r2SCAN+rVV10 run on CrB2O3F2 (#12) finished: mean atomic volume = 9.5 Å³ per atom
DFT-r2SCAN run on Mn2PdF6 (#162) finished: ΔHf = -2.39 eV atom⁻¹
DFT-r2SCAN run on Al3B2P3O12(PO4)2 (#82) finished: ρ = 2.51 g/cm³, ΔE vs. competing phases = 29 meV/atom, cohesive energy of the solid = 5.91 eV atom⁻¹
DFT-r2SCAN run on Al2SiCN2 (#36) finished: ρ = 3.25 g/cm³, ΔE vs. competing phases = 38 meV/atom, cohesive energy of the solid = 5.99 eV atom⁻¹
DFT-r2SCAN run on RbLiP2O6 (C2) finished: calculated direct gap Eg^dir = 6.36 eV
DFT-r2SCAN run on NaAu3 (#166) finished: bulk modulus K = 90 GPa
r2SCAN+rVV10 run on CsNaAu2S2 (#67) finished: ΔHf = -0.74 eV atom⁻¹
DFT-r2SCAN run on ferrous molybdate (FeMoO4) (#109) finished: net magnetization = 0.00 μB/atom
HSEsol run on BaGa2SnS6 (#1) finished: ΔHf = -1.06 eV atom⁻¹
r2SCAN+rVV10 run on GdBiI6 (#148) finished: ΔHf = -0.99 eV atom⁻¹
r2SCAN+U run on CoMn2TcO6 (#14) finished: net magnetization = 0.80 μB/atom
DFT-r2SCAN run on hexagonal rhenium diboride finished: B-p PDOS at EF = 0.038 per eV per atom of any kind
r2SCAN+rVV10 run on V2TcO6Cl2 (#164) finished: ΔHf = -2.06 eV atom⁻¹
r2SCAN+U run on Cr2VO7 (P-1) finished: Li insertion capacity = 98 mAh/g, average Li insertion potential = 3.25 V
DFT-PBE run on BaZnSbH (#156) finished: ρ = 5.68 g/cm³, ΔE vs. competing phases = -105 meV/atom, cohesive energy of the solid = 2.66 eV atom⁻¹
DFT-r2SCAN run on Zr4N3 (#166) finished: ΔHf = -1.70 eV atom⁻¹
DFT-r2SCAN run on Li2AgAs (#194) finished: ΔHf = -0.55 eV atom⁻¹
r2SCAN+U run on Ca4FeO5 (#139) finished: ρ = 3.75 g/cm³, ΔE vs. competing phases = 45 meV/atom
DFT-r2SCAN run on MgFeGa2 (#62) finished: ρ = 5.77 g/cm³, ΔE vs. competing phases = 91 meV/atom, cohesive energy of the solid = 3.07 eV atom⁻¹, D(EF) = 0.19 per eV per atom
DFT-r2SCAN run on antimony sulphoiodide (SbSI) (#19) finished: net magnetization = 0.00 μB/atom
DFT-r2SCAN run on Ra3Ba2Zr3O11 (#99) finished: mean atomic volume = 16.9 Å³ per atom
DFT-r2SCAN run on LaPt2Si (#62) finished: ΔHf = -1.15 eV atom⁻¹
a fit to the RPA's screening (on r2SCAN's bands) run on Sr3SnSe4 (#36) finished: range-separation parameter = 1.17 Å⁻¹
DFT-r2SCAN run on Zr3NbO8 (I-42m) finished: mean atomic volume = 11.2 Å³ per atom
r2SCAN+U run on CaTi2O4-type ferrous chromite finished: mean atomic volume = 9.6 Å³ per atom [experiment: FeCr2O4 (Fd-3m): volume 10.50 Å³/atom (diffraction)]
DFT-r2SCAN run on KCu2(SO4)2(OH)2 (#12) finished: ρ = 3.36 g/cm³, cohesive energy of the solid = 4.10 eV atom⁻¹
r2SCAN+D3 run on δ-GaSe (P63mc) finished: ΔHf = -0.68 eV atom⁻¹ [experiment: GaSe (P-6m2): formation enthalpy -159 kJ/mol (298 K)]
DFT-HSE06 run on cubic CsSnCl3 (Pm-3m) finished: calculated E_gap = 1.14 eV [experiment: band gap 2.83 eV (cubic perovskite, powder, 300 K, UV-visible diffuse reflectance)]
r2SCAN+rVV10 run on Cs3SnF5 (#7) finished: ρ = 4.72 g/cm³, cohesive energy of the solid = 3.96 eV atom⁻¹
r2SCAN+D4 run on Cl2O3 (P212121) finished: mean atomic volume = 17.6 Å³ per atom
r2SCAN+rVV10 run on TlS (Pnma) finished: ΔHf = -0.29 eV atom⁻¹ [experiment: TlS (I4/mcm): formation enthalpy -52.72 kJ/mol, or -0.2732 eV/atom (298 K)]
r2SCAN+rVV10 run on Na2S4O6·2H2O (#5) finished: ρ = 2.22 g/cm³, ΔE vs. competing phases = 41 meV/atom, cohesive energy of the solid = 3.91 eV atom⁻¹